Calculated properties

Eu (space group P6$_3$/mmc, No. 194), (10$\bar{1}$1) facet, 11.6 Å film by PBEsol -> work function 2.76 eV; vs expt.: Eu (bcc, Im-3m): work function 2.5 eV (photoemission)
SnGeSb$_4$Te$_8$ (space group Pm, No. 6), two-dimensional crystal, 2 layers by LDA (remark: doubtful) -> work function 5.37 eV
magnesium tin antimonide Mg$_4$SnSb (space group P4/mmm, No. 123), (101) facet, 15.7 Å film by r2SCAN -> work function 2.78 eV
intermetallic Sr$_2$Ca$_6$Ir (space group Fm$\bar{3}$m, No. 225), (111) facet, 6.5 Å film by r2SCAN+SOC -> work function 2.71 eV
Ta3W2Ru (space group P4/mmm), (110) surface, 6.8 Å film by r2SCAN+SOC -> work function 4.75 eV
lanthanum platinum germanide LaPt$_2$Ge (space group Cmcm, No. 63), (001) facet, 12.5 Å film by PBEsol -> work function 3.58 eV
RuIrNi2Al4 (space group R-3m), (11-20) surface, 10.4 Å film by SOGGA -> work function 4.90 eV
intermetallic Fe$_3$Sn, (10$\bar{1}$0)-oriented slab, about 9 Å thick, with Pb for the outermost Sn by BLYP -> work function 3.82 eV